compound, space group, system, method, result, lab value
Si₄TiZr, F222, "(110) facet, film 8.5 angstroms in thickness", PBEsol, work function 4.04 eV, -
tetragonal lanthanum oxychloride, P4/nmm, "(100) facet, film 10.3 angstroms in thickness", HSE06@PBE, calculated smallest direct gap 6.228 eV, -
silicon carbide, P6₃/mmc, "(112̄0) facet, film 8.6 angstroms in thickness", PBEsol, work function 5.42 eV, "SiC (phase not stated): work function 3.5 eV (effective Richardson value, thermionic emission)"
Cl₄LiNa₃, Pm3̄m, -, PBEsol, shear modulus (Hill average) 16.51 GPa; Young's modulus (Hill average) 41.31 GPa; highest zone-centre vibration of the computed cell 213.6 cm⁻¹; Poisson's ratio (Hill average) 0.251; longitudinal speed of sound in a polycrystal 4.782 km/s; transverse speed of sound in a polycrystal 2.759 km/s, -
AuCu₅Sn₆, P3̄m1, -, PET-MAD-S 1.6 (machine-learned potential), shear modulus (Hill average) 28.55 GPa; Young's modulus (Hill average) 76.89 GPa; elastic constant C11 112.6 GPa; elastic constant C12 79.08 GPa; elastic constant C13 53.90 GPa; elastic constant C33 153.9 GPa, -
CrMoN₄W₂, Cm, "(010) facet, film 5.7 angstroms in thickness", PBEsol, density of states within about 0.2 eV of the Fermi level 0.494 states/eV per atom; spin polarisation near the Fermi level -7.50 %; largest spin moment on one atom 0.705 μB, -
AlGaIn₆N₈, P3m1, -, LDA, lattice constant a 6.794 Å; lattice constant c 5.513 Å, -
L10 InMg, -, "(110) facet, film 14.0 angstroms in thickness", PBE, mean distance to the nearest neighbour 3.189 Å; distance between the film's outermost nuclei 11.89 Å; shortest distance between two atoms 3.173 Å, -
Hf₂S₄Se₂Zr, C2/m, "2D sheet, 1 layer thick", vdW-DF-cx, ionization energy 6.01 eV, -
HfO₈Sn₃, P3m1, -, PBEsol, formation energy -1.74 eV per atom, -
anatase titanium dioxide, -, "(110) facet, film 6.7 angstroms in thickness", SevenNet-0 (machine-learned potential), surface energy 1.19 J/m², "TiO2 (anatase, I41/amd): mean surface energy 0.7 J/m²"
VCoNiSi3, R3m, "neutral V vacancy (4-fold site), 36-atom cell, from the pure elements", SevenNet-l3i5 (machine-learned potential), formation energy 1.33 eV, -
yttrium chloride, C2/m, -, r2SCAN+D3(BJ), volume 29.9 Å³ per atom, volume 31.05 Å³/atom (diffraction)
Cd₂SSe, Pmn2₁, "(100) facet, film 8.6 angstroms in thickness", PBE, ionization energy 5.87 eV, -
HfZrSnSe6, P3m1, "Br substituting for Se (site 1 of 6), 1 in 24", PBE+D3(BJ), substitution energy -0.53 eV, -
AsSbSnZn, R3m, "(112̄0) facet, film 6.4 angstroms in thickness", BLYP, work function 4.59 eV, -